DFT results

At the PBE level, Ni2NH [P-4m2] shows a V/N of 8.4 A^3/atom.
At the PBE+U level, Ni2O6Sr3 [R-3c, #167] shows a largest single-site spin moment (m_max) of 1.770 μB.
According to LDA, BiLiO6Zr2 [C2/m, #12] has an E_f of -2.86 eV per atom.
According to PBE, Re2FeCu [Pmm2] has a net magnetization of 0.37 μB/atom.
According to PBEsol, AlGaIn4Sb6 [Cm, #8] (+3% uniaxial strain along [100]) has a V/N of 33.0 A^3/atom.
According to BLYP, NaO10Sr2Ta3 [P4/mmm, #123] (remark: doubtful: it includes the strain energy of another functional's geometry) has an E_f of -3.12 eV per atom.
According to PET-MAD-S 1.6 (machine-learned potential), AlN8ScY6 [P2/m, #10] has a G_Hill of 103.3 GPa and a Hill-averaged Young's modulus of 254.9 GPa.
According to WC, a freestanding sheet of HfSe6TiZr has a valence band maximum below the vacuum level of 5.33 eV.
According to PBEsol, O4SiTe [Cmmm, #65] (on the lattice of GeTeO4) (remark: without LO-TO splitting) has a maximum zone-center phonon frequency (no LO-TO splitting) of 665 1/cm.
At the LDA level, L10 FeNi [P4/mmm, #123] (+1% biaxial strain in the (001) plane) shows a density of states within about 0.2 eV of the Fermi energy of 0.670 states/eV per atom, an average vF of 4.345 10⁵ m/s, a spin polarisation of the electronic states near the Fermi level of -23.95 %, a largest single-site spin moment (m_max) of 2.466 μB, an E(ε) − E(0) of 1.555 meV/atom and an avg. in-plane stress (+ = tension) of 3.019 GPa. When unstrained Fe0.5Ni0.5 (alloy, Fm-3m) is measured, the ordered moment is 2.6 μB (for Fe, neutron diffraction and magnetometry).
At the PBE level, NiAs-type PtSb [P63/mmc] shows an E_f of -0.41 eV per atom. Measurements on PtSb (P63/mmc) find a formation enthalpy of -105 kJ/mol (298.15 K, direct synthesis calorimetry).
At the PBEsol level, MnPtGa [P63/mmc] (+1% uniaxial strain along [1-100], other dimensions held) shows a density of states within about 0.2 eV of the Fermi energy of 0.582 states/eV per atom, a spin polarisation of the electronic states near the Fermi level of -30.06 %, a largest single-site spin moment (m_max) of 3.293 μB, an E(ε) − E(0) of 1.173 meV/atom and a uniaxial stress (+ tensile, − compressive) of 2.599 GPa.
According to MACE-MPA-0 (machine-learned potential), MnP-type NiSi [Pnma] has a V/N of 12.1 A^3/atom. Measurements on it find a volume of 12.10 Å³/atom (diffraction).
According to PBE+D3(BJ), PtSn2 [P-3m1, #164] (remark: without LO-TO splitting) has a maximum zone-center phonon frequency (no LO-TO splitting) of 164 1/cm.
At the PW91 level, LuBa2Cu3O6 [P4/mmm] shows a V/N of 15.1 A^3/atom. When it is measured, the volume is 14.55 Å³/atom (diffraction).
At the PBEsol level, CoNi2RuSi8 [P2/m, #10] (remark: doubtful: it includes the strain energy of another functional's geometry) shows an E_f of -0.48 eV per atom.
At the PBEsol level, fluorite-type Br2Sr (remark: without LO-TO splitting) shows a maximum zone-center phonon frequency (no LO-TO splitting) of 113 1/cm.
According to MACE-MPA-0+D3(BJ) (machine-learned potential), Zr2TiS3Se3 [P3m1] has a C44 of 8.28 GPa.
At the PBEsol level, a freestanding sheet of Mn4Se3Te (-0.75% uniaxial strain along a shortest lattice vector) shows an in-plane transverse strain of 0.653 %.
At the GLLB-SC level, a freestanding sheet of AlGa2In3Se6 (+2.4% biaxial strain in its plane) shows an average electron effective mass of 0.20 m_0.
At the GFN1-xTB (tight binding) level, Al3AsP2 [Pmm2, #25] (+2.4% shear strain between [001] and [100]) shows an E(ε) − E(0) of 1.759 meV/atom and a tangential stress of 1.094 GPa.
According to Stillinger-Weber (force field), Cd8SSe4Te3 [P3m1, #156] (+1% biaxial strain in the (0001) plane) has an E(ε) − E(0) of 1.773 meV/atom and an avg. in-plane stress (+ = tension) of 0.956 GPa.
According to PBEsol, AsB2InSb2 [Imm2, #44] has a min. optical phonon freq. at Γ (imag. as negative) of 60.44 1/cm.
According to r2SCAN, InTi [R-3m, #166] has a calculated electronic band gap of 0.00 eV.
At the LDA level, Ba2SrTi3O9 [Pm] shows an average electron effective mass of 0.66 m_0.
According to rigid-ion Morse (force field), Mg3MnO4 [C2/m, #12] (-1.5% uniaxial strain along [001]) has an E(ε) − E(0) of 1.655 meV/atom and a uniaxial stress (+ tensile, − compressive) of -3.591 GPa.
At the r2SCAN level, MnFe [P4/mmm] (remark: doubtful) shows a V/N of 10.2 A^3/atom.
At the PBEsol level, Mo2Nb [P-3m1, #164] (+1.2% biaxial strain in the (0001) plane) shows a density of states within about 0.2 eV of the Fermi energy of 0.550 states/eV per atom and an avg. in-plane stress (+ = tension) of 4.071 GPa.
According to HSE06@PBE, BiNaS2 [R-3m, #166] (-0.8% biaxial strain in the (0001) plane) has a calculated direct band gap of 2.296 eV. Experimentally, BiNaS2 (alloy, Fm-3m) has a band gap of 1.4 eV (nanostructure, optical absorption).
At the MACE-MPA-0 (machine-learned potential) level, Mg2SnGeO6 [Cm] (-1.6% biaxial strain in the (100) plane) shows an E(ε) − E(0) of 3.564 meV/atom and an avg. in-plane stress (+ = tension) of -2.962 GPa.
At the PW91 level, AlF6LiZn [P312, #149] shows an E_f of -3.14 eV per atom.
At the r2SCAN level, beta-tin Si [I41/amd] (-2.4% uniaxial strain along [110]) (remark: without LO-TO splitting) shows a maximum zone-center phonon frequency (no LO-TO splitting) of 348 1/cm. Measurements on unstrained Si (diamond cubic, Fd-3m) find a highest zone-centre phonon of 520 cm⁻¹ (single crystal, micro-Raman).